Calculated properties

zinc blende BSb by GGA-PBEsol → E_f 0.36 eV atom⁻¹
In4Se3 in Pnnm, no. 58 by GGA-PBEsol → longitudinal sound speed cl 3.09 km/s, shear wave velocity 1.70 km/s, Debye characteristic temperature 186 K [experiment: longitudinal speed of sound 3.15 km/s (polycrystal, ultrasonic measurement), transverse speed of sound 1.81 km/s (polycrystal, ultrasonic measurement), Debye temperature 198 K (from elastic constants, ultrasonic pulse-echo)]
zinc-blende InSb in F-43m by HSE → E_f -0.23 eV atom⁻¹ [experiment: formation enthalpy -29.3 kJ/mol, or -0.152 eV/atom (zincblende, 298 K)]
Si2ON2 in Cmc21, no. 36 by LDA → elastic tensor component C33 315 GPa, elastic tensor component C44 136 GPa, elastic tensor component C66 73.9 GPa
GaBr3 in P21/c, no. 14 by revPBE (remark: it relaxed far from the starting structure) → V/N 68.8 Å³/atom [experiment: volume 32.76 Å³/atom (diffraction)]
YCd4O10B3 in Cm, no. 8 by LAK → lattice parameter along the a axis 8.005 Å, length of lattice vector b 15.911 Å, cell length c 3.525 Å, β 100.27 deg
h-MnHoO3 by GGA-PBE → elastic tensor component C33 314 GPa, elastic tensor component C44 91.9 GPa, elastic tensor component C66 56.5 GPa
geikielite (TiMgO3) in R-3, no. 148, r2SCAN-optimized structure by DD-RSH-CAM → calculated energy gap 6.77 eV [experiment: band gap 3.7 eV (geikielite)]
orpiment (As2S3), based on the r²SCAN-rVV10 crystal structure by B3LYP (remark: it relaxed far from the starting structure) → calculated min. direct gap 3.37 eV [experiment: As2S3 (phase not stated): smallest direct gap 2.8 eV (single crystal, absorption)]
yttrium gallium garnet (Ga5Y3O12) by BEEF-vdW → lattice parameter along the a axis 12.460 Å [experiment: a = 12.277 Å (cubic)]
xenotime TbPO4 by PBE0 → elastic tensor component C33 381 GPa, elastic tensor component C44 73.4 GPa, elastic tensor component C66 17.0 GPa
Cr2AlC MAX phase in P63/mmc by revTPSS → lattice parameter along the a axis 2.824 Å, cell length c 12.673 Å [experiment: a = 2.859, c = 12.814 Å (hexagonal 211 MAX phase, ceramic, low-incidence XRD)]
SnP2S6 in R3, no. 146 by vdW-DF3-opt2 → E_f -0.30 eV atom⁻¹
CaF2 in Fm-3m by LDA → maximum phonon frequency at Γ with the non-analytical term correction 487 cm-1, Γ-point LO phonon wavenumber 487 cm-1 [experiment: zone-centre LO phonon 472 cm⁻¹ (fluorite, 80 K)]
TlHgCl3 in Pnma by rev-vdW-DF2 → V/N 27.8 Å³/atom
magnesite (MgCO3) in R-3c, no. 167 by BEEF-vdW → V/N 9.8 Å³/atom [experiment: volume 9.29 Å³/atom (diffraction)]